compound, symmetry, case, measured, method, remark, result
MoSi3C4, P3m1, -, -, r2SCAN, -, atomic volume 11 Å3/atom
cubic barium zirconate, -, -, "smallest direct gap 4.86 eV (cubic perovskite, UV-visible transmittance)", PBE0@PBE, -, computed direct band gap 5.994 eV
Tl2ZnTiS4, "C2/m, no. 12", [100]–[010] shear strain: +1.5%, -, PBE, -, mean nearest-neighbour distance 2.583 Å; distance from zinc to the closest atom in its first coordination shell 2.441 Å; longest Zn–neighbour distance in the first coordination sphere 2.459 Å
In4O3, P21/m, -, -, SevenNet-l3i5 (machine-learned potential), doubtful: it includes the strain energy of another functional's geometry, enthalpy of formation -1.0 eV/atom
Sr2HfTiO6, "P4/mmm, no. 123", -0.5% equibiaxial strain in (100), -, PBEsol, -, atomic volume 13 Å3/atom
Cu3Ga3Sn2, P4mm, -, -, r2SCAN, -, enthalpy of formation 0.2 eV/atom
PbGe, "F-43m, no. 216", -, -, PBEsol, -, atomic volume 31 Å3/atom
SnScSbTe4, -, two-dimensional crystal, -, LDA, -, mean nearest-neighbour distance 2.940 Å; thickness excluding van der Waals radii 10.65 Å; a-axis lattice constant 4.195 Å; average nearest-neighbor distance at the 6-coordinate Sc site 2.910 Å
In2AlPAs2, "Imm2, no. 44", -, -, PBE, -, a-axis lattice constant 4.191 Å; unit-cell edge length b 4.212 Å; c-axis lattice parameter 17.89 Å; density ρ 4.600 g/cm³; mean nearest-neighbour distance 2.544 Å
bcc bismuth, -, -, "Bi (R-3m): volume 34.99 Å³/atom (4 K, diffraction)", LDA, -, atomic volume 30 Å3/atom
CuScO2, R-3m, on the lattice of CuInO2, -, r2SCAN, -, lowest zone-centre optic mode frequency (negative when imaginary) 132.4 1/cm
MgHgS2, P-4m2, -, -, PBE, -, enthalpy of formation -0.8 eV/atom
Hf4CN, I-4m2, -, -, PBEsol, -, atomic volume 16 Å3/atom
KMgNiO6I, P312, +1.2% biaxial strain in the (0001) plane, -, CHGNet 0.3.0+D3(BJ) (machine-learned potential), -, E(ε) − E(0) 2.638 meV/atom; half-trace of the in-plane stress tensor (compression negative) 2.179 GPa
LiHTa2O6, "R3, no. 146", under 10 GPa, -, MACE-MPA-0 (machine-learned potential), -, atomic volume 9 Å3/atom
CuGaBr4, -, "two-dimensional crystal, ε_biax = +2% in plane", -, HSE06, -, computed bandgap 1.8 eV